{"formula": "orthorhombic SrAl2O4", "sg": "No. 62", "case": "at 2.5 GPa", "xc": "r2SCAN+rVV10", "volume [Å³/atom]": 10, "lab value": "SrAl2O4 (P21) at ambient pressure: volume 13.71 Å³/atom (diffraction)"}
{"formula": "tetragonal Ga5NP4", "sg": "No. 82", "xc": "r2SCAN meta-GGA", "volume [Å³/atom]": 18}